First-principles data

Crystal & Space group & Theory & Result & measured \\
\hline
gamma-Ge3N4 & Fd-3m & LDA & D$_{calc}$ 6.638 g/cm3; average nearest-neighbour interatomic distance 1.914 angstrom; length of lattice vector a 8.184 angstrom; shortest interatomic distance involving Ge 1.888 angstrom & density = 6.57 g/cm³ (γ, spinel), a = 8.213 Å (powder, X-ray diffraction) \\
S1 Se1 Zn2 & R3m & PBEsol & lowest zone-center optical phonon frequency (negative if imaginary) 59.29 1/cm & - \\